Calculated properties

Formula; Symmetry; System; Method; Remark; Result; measured
As3PSn6; R-3m, No. 166; -; DFT-PBE; -; heat of formation 0.2 eV atom⁻¹; -
LaAg2; P6/mmm; -; PET-OMat-S (machine-learned potential); -; heat of formation -0.3 eV atom⁻¹; -
GaNaSeTe; -; free-standing 2D crystal, cell parameters taken from InGaSeTe; revPBE; -; DOS within ~0.2 eV of EF 1.090 states/eV per atom; -
H6TiZn; Imma, No. 74; -; PET-OMat-S (machine-learned potential); doubtful: it relaxed to a cell whose proportions differ from the given one's by over 8%; "Hill shear modulus 13.01 GPa; Hill-averaged Young's modulus 34.62 GPa; polycrystalline Poisson's ratio ν (Hill average) 0.330; polycrystalline longitudinal sound velocity 4.365 km s⁻¹; shear sound speed (polycrystalline) 2.197 km s⁻¹; Debye temperature (elastic) 350.2 K"; -
CdMgS4Zn2; P3m1, No. 156; +1.5% biaxial strain parallel to (0001); DFT-PBEsol; -; atomic volume 22 Å3/atom; -
SnSi5N8; Pm; on the lattice of GeSi5N8; GFN1-xTB (tight binding); -; computed minimum direct band gap 2.039 eV; -
Al2RhTi; I4/mmm, No. 139; cell parameters taken from TiCoAl2; DFT (LDA); -; "DOS within ~0.2 eV of EF 0.912 states/eV per atom; average Fermi velocity 2.170 10⁵ m/s; spin polarization near EF 58.78 %; largest local spin magnetic moment μ_spin 0.930 Bohr magnetons"; -
Ga3YN4; P-43m; on the lattice of Ga3InN4; PET-MAD-S 1.6 (machine-learned potential); -; "Hill shear modulus 61.82 GPa; Hill-averaged Young's modulus 167.6 GPa; elastic tensor component C11 244.9 GPa; elastic tensor component C12 166.6 GPa; elastic tensor component C44 83.98 GPa; polycrystalline Poisson's ratio ν (Hill average) 0.355"; -
orthorhombic GeNi; Pnma, No. 62; -; DFT-PBE; -; atomic volume 14 Å3/atom; volume 13.40 Å³/atom (diffraction)
sulvanite Cu3NbS4; P-43m; -; PET-MAD-S 1.6 (machine-learned potential); -; atomic volume 21 Å3/atom; volume 20.80 Å³/atom (294 K, diffraction)
NbSe2Te2Zr; P2/m, No. 10; -; DFT-PBE; -; DOS within ~0.2 eV of EF 0.572 states/eV per atom; -
Pb2BiNbO6; P4/mmm; -; MACE-MPA-0 (machine-learned potential); -; atomic volume 16 Å3/atom; -